Computed values

Formula & Symmetry & System & lab value & Functional & V/N [Å3/atom] \\
\hline
InScCu2 & Immm & - & InScCu2 (Fm-3m): volume 16.09 Å³/atom (diffraction) & HSE12s & 16.5 \\
WV & Cmmm & - & - & DFT-r2SCAN & 14.6 \\
InAl2N3 & P3m1 & +1% uniaxial strain along [0001] & - & r2SCAN-L & 12.1 \\
Ga2InN3 & Imm2 & - & - & TM & 12.7 \\